ordered Zn0.5Cd0.5Se in P-4m2, No. 115 was studied in r²SCAN+D4, where its bulk modulus B equals 26 GPa.

Mg3H2Cl4 in I4/mmm, No. 139 was studied in GGA-PBEsol, where its bulk modulus B equals 27 GPa.

Within PET-OMAD-S (machine-learned potential), AgSe3 in Im-3m, No. 229 is found to have a bulk modulus B of 71 GPa.

Within PET-MAD-S 1.6 (machine-learned potential), Cd2Al4Se3S5 in Cm is found to have a bulk modulus B of 82 GPa.

K3TlCl4 in Pm-3m, No. 221 was studied in GGA-PBE, where its bulk modulus B equals 17 GPa.

Within rigid-ion Morse (force field), Sn2SiGeO8 in Immm, No. 71 is found to have a bulk modulus B of 253 GPa.

Within PET-MAD-S 1.6 (machine-learned potential), AlGa3PBi2Sb in Cm, No. 8 is found to have a bulk modulus B of 50 GPa.

Within rigid-ion Morse (force field), SnGe2O6 in C2 is found to have a bulk modulus B of 40 GPa.

KNa2Cl3 in Immm, No. 71 was studied in WC, where its bulk modulus B equals 22 GPa.

Within MACE-MPA-0 (machine-learned potential), PtIr3Ge2Si2 in Pm, No. 6 is found to have a bulk modulus B of 196 GPa.

Within PET-OMAD-S (machine-learned potential), ordered GaSb0.25As0.75 in P-43m, No. 215 is found to have a bulk modulus B of 60 GPa.

cubic AlP was studied in GGA-PBE, where its bulk modulus B equals 81 GPa. Experimentally, it has a bulk modulus of 95 GPa.

Within PET-OMAD-S (machine-learned potential), In4AlP2As3 in Cm, No. 8 is found to have a bulk modulus B of 61 GPa.

Within PET-MAD-S 1.6 (machine-learned potential), Ca4Si6BC in R3, No. 146 is found to have a bulk modulus B of 77 GPa.

AgInTe2 chalcopyrite was studied in r2SCAN meta-GGA, where its bulk modulus B equals 42 GPa. Experimentally, AgInTe2 (I-42d) has a bulk modulus of 34.01 GPa (powder).

Within MACE-MPA-0 (machine-learned potential), LaNO4 in I4_1/amd, No. 141 is found to have a bulk modulus B of 90 GPa.

Within GGA-PBE, K4Ag2AsP in Amm2, No. 38 is found to have a bulk modulus B of 21 GPa.

WMoSe2S2 in P3m1, No. 156 was studied in PBE+D3(BJ), where its bulk modulus B equals 61 GPa.

Mo3W3CoIr in R3 was studied in PET-OMat-S (machine-learned potential), where its bulk modulus B equals 267 GPa.

Within MACE-MPA-0 (machine-learned potential), ordered Mg0.25Cd0.75Cu2 in P-4m2, No. 115 is found to have a bulk modulus B of 89 GPa.

Within PET-OMAD-S (machine-learned potential), Sc4InAl3N8 in P2/m, No. 10 is found to have a bulk modulus B of 199 GPa.

Within PBEsol+D3, ordered GaSb0.5P0.5 in P-4m2, No. 115 is found to have a bulk modulus B of 68 GPa.

ordered Hg0.5Cd0.5Te in P-4m2, No. 115 was studied in Stillinger-Weber (force field), where its bulk modulus B equals 42 GPa.

Within r²SCAN+rVV10, SnGe2Si3C6 in P-62m, No. 189 is found to have a bulk modulus B of 87 GPa.